Computed values

r²SCAN+D3(BJ) run on ZrS2 in P63mc, -1% biaxial strain in the (0001) plane (remark: doubtful: the result may have an error that comes from the set-up or the analysis) finished: mean electron effective mass = 0.72 m_e
r2SCAN run on tetragonal Nb₈Ru₃Cu₅ in P4mm, tetragonal finished: bulk modulus = 199 GPa
TPSS run on monoclinic Mg₂SnO₄ in C2/m, monoclinic finished: onset of strong absorption (10 per μm) = 3.987 eV, reflectance at 589 nm = 10.82 %, refractive index at 589 nm = 1.980, extinction coefficient at 589 nm = 0.000, refractive index at 193 nm = 2.049, extinction coefficient at 193 nm = 0.517
LDA run on rhombohedral GaAl₃P₃Sb in R3m, rhombohedral finished: elastic constant C13 = 40.69 GPa, elastic constant C33 = 154.3 GPa, elastic constant C44 = 39.96 GPa, Poisson's ratio (Hill average) = 0.260, Vickers hardness (empirical estimate) = 6.766 GPa, longitudinal speed of sound in a polycrystal = 6.299 km/s
PET-OMat-S (machine-learned potential) run on rhombohedral PbWF₆ in R-3, rhombohedral (remark: doubtful: it relaxed to a cell whose proportions differ from the given one's by over 8%) finished: lowest optical phonon at the zone centre (negative if imaginary) = -198.5 cm⁻¹
r2SCAN run on tetragonal Pt₃In in I4/mmm, tetragonal, +0.8% uniaxial strain parallel to [110] finished: lattice constant a = 4.095 Å, lattice constant c = 7.790 Å, density = 17.79 g/cm³, mean distance to the nearest neighbour = 2.826 Å, shortest distance from In to its first shell of neighbours = 2.826 Å, longest distance from In to its first shell of neighbours = 2.908 Å; vs experimental value: unstrained Pt3In (yixunite, Pm-3m): density = 18.33 g/cm³ (given as specific gravity)
HSE06 run on hexagonal KYS₂ in P6₃/mmc, hexagonal finished: calculated band gap = 3.38 eV; vs experimental value: KYS2 (R-3m): band gap = 4.01 eV (doped, band edge in photoluminescence excitation)
BEEF-vdW run on W5Al in C2/m finished: density of states within about 0.2 eV of the Fermi level = 0.558 states/eV per atom
MACE-MPA-0 (machine-learned potential) run on HfZr7C4N in R3m finished: shear modulus (Hill average) = 92.52 GPa, Young's modulus (Hill average) = 231.9 GPa, elastic constant C11 = 301.9 GPa, elastic constant C12 = 99.00 GPa, elastic constant C13 = 81.05 GPa, elastic constant C33 = 286.2 GPa
PBEsol run on SrPdH6 in R-3m finished: transverse speed of sound in a polycrystal = 2.455 km/s, elastic Debye temperature = 377.4 K
r2SCAN run on Al3N2As in I-4m2, +1.5% biaxial strain in the (001) plane, other dimensions held finished: lowest optical phonon at the zone centre (negative if imaginary) = 150.8 cm⁻¹
PET-OMat-S (machine-learned potential) run on rhombohedral Al₅As₂Sb₃ in R-3m, rhombohedral, +2% uniaxial strain parallel to [0001] finished: volume = 21.7 Å³/atom
PBEsol run on cubic Zr₆AuZn in Pm-3, cubic finished: volume = 20.0 Å³/atom
vdW-DF-cx run on monoclinic Ca₂RuRhO₆ in C2/m, monoclinic finished: formation energy = -2.05 eV/atom
r²SCAN+D3(BJ) run on Hf3Se4Te2 in C2/m, at 2 GPa finished: lattice constant a = 14.21 Å, lattice constant b = 3.780 Å, lattice constant c = 8.935 Å, density = 7.945 g/cm³, mean distance to the nearest neighbour = 2.693 Å, shortest distance from Te to its first shell of neighbours = 2.849 Å
HSEsol run on Pt3Al in Pm-3m, +1% biaxial strain in the (111) plane finished: density of states within about 0.2 eV of the Fermi level = 0.511 states/eV per atom, mean Fermi velocity = 5.271 10⁵ m/s
HSE06 run on monoclinic NbCo₃NiAg in Cm, monoclinic, Cm configuration, 33% heteroatomic pairs (remark: doubtful: it includes the strain energy of another functional's geometry) finished: energy relative to the R3m order = -11.17 meV/atom
MS-PBEl run on rhombohedral CoPd₅ in R32, rhombohedral, pressure: 3 GPa finished: density of states within about 0.2 eV of the Fermi level = 1.227 states/eV per atom, spin polarisation near the Fermi level = -72.19 %, largest spin moment on one atom = 2.328 μB
PBEsol run on tetragonal CdCu₄O₅ in I4/mmm, tetragonal finished: volume = 10.1 Å³/atom
MACE-MPA-0 (machine-learned potential) run on hexagonal ScLiO₂ in P6₃/mmc, hexagonal finished: volume = 12.8 Å³/atom
PBEsol run on cubic BaBiN₃ in Pm-3m, cubic finished: formation energy = 0.78 eV/atom
PET-OMat-S (machine-learned potential) run on tetragonal Ba₂ScTaO₆ in P4/mmm, tetragonal, -1.5% uniaxial strain parallel to [001] finished: volume = 14.3 Å³/atom
LC-ωPBE run on trigonal ZnMg₅Se₄Te₂ in P3m1, trigonal finished: calculated smallest direct gap = 6.479 eV
r2SCAN run on trigonal Cd₇BeS₆Se₂ in P3m1, trigonal finished: hole mass (harmonic mean over directions) = 0.474 m_e
PBEsol run on Ca4Bi4O8IBr3 in Cm finished: volume = 19.8 Å³/atom
PBEsol run on cubic Nb₂TaMo in Fm-3m, cubic finished: volume = 16.9 Å³/atom
AM05 run on tetragonal NbIr in P4/mmm, tetragonal, +2% uniaxial strain parallel to [001] finished: volume = 15.6 Å³/atom; vs experimental value: unstrained NbIr (P4/mmm): volume = 15.65 Å³/atom (diffraction)
HSE06+D3(BJ) run on C3H5Cl5NNb in Pna21 finished: calculated smallest direct gap = 3.676 eV
DD-r²SCANH run on rhombohedral KNaBeGeCl₆ in R3, rhombohedral, -1% (0001) biaxial strain finished: calculated band gap = 7.13 eV
HSE06+D3 run on triclinic C₆H₁₂N₂PdS₄ in P-1, triclinic, pressure: 6 GPa finished: lattice constant a = 5.878 Å, lattice constant b = 6.689 Å, lattice constant c = 6.850 Å, density = 2.585 g/cm³, mean distance to the nearest neighbour = 1.268 Å, shortest distance from Pd to its first shell of neighbours = 2.284 Å; vs experimental value: C6H12N2PdS4 (P-1): a = 6.482, b = 7.034, c = 7.68 Å (295 K, X-ray diffraction, on the paper's own axes)
PBEsol run on Ce2AsCl2I in P4mm, +2% uniaxial strain along [001] finished: volume = 25.1 Å³/atom
DSH run on tetragonal NaBaAgGeS₄ in I-4, tetragonal finished: calculated smallest direct gap = 3.355 eV